When Cs2Mo2O7 (alpha, monoclinic, P21/c) is measured, the formation enthalpy is -2302 kJ/mol (powder, 298.15 K, solution calorimetry). Calculations on monoclinic Cs2Mo2O7 (P21/c) with r2SCAN yield a formation enthalpy of -2.23 eV/atom.